{"formula": "rhombohedral Re3Se8TlW3", "sg": "R3, no. 146", "xc": "HSE", "calculated bandgap [eV]": 1.60}
{"formula": "(20-21)-oriented hexagonal BaPt3Zn2 surface", "sg": "P6/mmm, no. 191", "xc": "r²SCAN", "WF [eV]": 3.50}
{"formula": "rhombohedral AsLiMn3Te3", "sg": "R3m, no. 160", "xc": "r²SCAN", "modulus of rigidity (G) [GPa]": 8, "modulus of elasticity in tension [GPa]": 21}
{"formula": "MgO", "sg": "Fm-3m", "case": "temperature: 300, grain: 2", "experiment": "thermal conductivity = 40 W/(m K) (ceramic, 293 K, dense)", "xc": "Boltzmann equation in r2SCAN", "isotropic average of the lattice thermal conductivity tensor at 300 K (Boltzmann transport, r2SCAN meta-GGA) [W/mK]": 58.12, "lowest directional κ_L at 300 K (r2SCAN, phonon BTE) [W/mK]": 58.12, "κ_L,max/κ_L,min at 300 K (r2SCAN, BTE)": 1.00, "mean fractional phonon linewidth at T = 300 K from r²SCAN Boltzmann transport calculations [%]": 0.72, "wave-like tunneling fraction of the lattice thermal conductivity at 300 K from the Boltzmann transport equation with r2SCAN [%]": 0.40, "average lattice thermal conductivity at 300 K for a grain size of 2 nm (BTE, r2SCAN) [W/mK]": 4.98}
{"formula": "trigonal Hf2O6Te", "sg": "P-31m, no. 162", "xc": "r2SCAN+rVV10", "cell volume per atom [A^3/atom]": 12.8}
{"formula": "tetragonal AuCuSiTe4Zn", "sg": "I-4, no. 82", "case": "temperature: 600, bands: hse06, carriers: holes, doping: 19", "xc": "AMSET without the carriers' screening of phonons (r2SCAN's bands fitted to HSE06's, with spin-orbit coupling)", "p-type Seebeck coefficient S (10¹⁹ cm⁻³, 600 K, AMSET) [μV/K]": 361, "peak thermoelectric power factor (PF) for holes calculated with AMSET at 600 K [μW/(cm K²)]": 25.6, "(S²σ)_max for hole doping along the highest-PF axis (AMSET, T = 600 K) [μW/(cm K²)]": 26.1, "best-to-worst-axis S²σ ratio at 600 K from AMSET, at the hole concentration that maximises the best-axis S²σ": 1.1, "maximum p-type thermoelectric figure of merit at 600 K (assumed κ_L)": 0.88}
{"formula": "ZrTi4InGaC3", "sg": "R3m", "case": "(0001) surface", "xc": "r²SCAN", "surface energy γ [J m⁻²]": 1.79}
{"formula": "(211)-oriented orthorhombic AlNb4PtTa2 surface", "sg": "Pmmm, no. 47", "xc": "r²SCAN", "surface energy γ [J m⁻²]": 2.41}
{"formula": "monoclinic Fe3RbTe3", "sg": "P2_1/m, no. 11", "xc": "r²SCAN", "maximum magnetic moment on an individual atom [μB]": 2.91, "magnetization [T]": 0.48}
{"formula": "rhombohedral AlGeSi3Te", "sg": "R-3m, no. 166", "xc": "HSE", "calculated bandgap [eV]": 1.30}
{"formula": "cubic BeS4Sc2", "sg": "Fd-3m, no. 227", "xc": "r²SCAN", "bulk modulus K [GPa]": 86}
{"formula": "TiO2", "sg": "C2/m", "experiment": "TiO2 (P42/mnm): volume = 10.38 Å³/atom (diffraction)", "xc": "B3LYP", "cell volume per atom [A^3/atom]": 14.5}
{"formula": "Sn3GeO8", "sg": "Cmmm", "xc": "r²SCAN", "cell volume per atom [A^3/atom]": 11.4}
{"formula": "Sr3Mg2CdZn3Sb6", "sg": "P31m", "xc": "Meep, on r2SCAN with the gap of HSE06", "remark": "a lower bound", "wire-grid extinction ratio (ER) at λ = 365 nm [dB]": 67.6}
{"formula": "triclinic Hf2N2O", "sg": "P1, no. 1", "xc": "HSE", "calculated direct band gap [eV]": 3.27, "bandgap calculated with spin–orbit coupling (SOC) [eV]": 3.05}
{"formula": "Mo3Te2Se4", "sg": "Cm", "xc": "r2SCAN+rVV10", "net magnetic moment μ [μB/atom]": 0.00}
{"formula": "ZrSn2O6", "sg": "P42/mnm", "xc": "r²SCAN", "r2SCAN-calculated ε_inf": 4.25}
{"formula": "(201)-oriented cubic BiNb7 surface", "sg": "Pm-3, no. 200", "xc": "r²SCAN", "WF [eV]": 3.78}
{"formula": "tetragonal AgCu2PSe4", "sg": "I-42m, no. 121", "case": "temperature: 600, bands: hse06, carriers: holes, doping: 19", "xc": "AMSET without the carriers' screening of phonons (r2SCAN's bands fitted to HSE06's, with spin-orbit coupling)", "μ_p at 600 K from AMSET [cm² V⁻¹ s⁻¹]": 51, "second-best-axis μ_p at 600 K computed with AMSET [cm² V⁻¹ s⁻¹]": 49, "ratio of POP to total scattering rate for holes in the pristine crystal at T = 600 K [%]": 85, "polar optical phonon scattering rate of holes in the pure crystal at 600 K [per ps]": 46.6, "hole drift mobility μ computed using AMSET at a carrier density of 10¹⁹ cm⁻³ and 600 K [cm² V⁻¹ s⁻¹]": 36, "electrical conductivity σ computed with AMSET for 10¹⁹ cm⁻³ hole doping at 600 K [S/cm]": 58}
{"formula": "hexagonal Si3Tc5", "sg": "P6_3/mcm, no. 193", "case": "spin-orbit: if heavy", "xc": "linear response in r2SCAN", "λ": 0.47}
{"formula": "cubic AlReSc2", "sg": "Fm-3m, no. 225", "xc": "r²SCAN", "formation energy per atom [eV atom⁻¹]": -0.29}
{"formula": "BiNbO4", "sg": "Pnna", "case": "(100) surface", "xc": "r²SCAN", "surface energy γ [J m⁻²]": 0.80}
{"formula": "(311)-oriented cubic AuCd2Zn surface", "sg": "Fm-3m, no. 225", "xc": "r²SCAN", "WF [eV]": 4.06}
{"formula": "orthorhombic O3PbZr", "sg": "Pbam, no. 55", "xc": "r2SCANh", "formation energy per atom [eV atom⁻¹]": -2.72}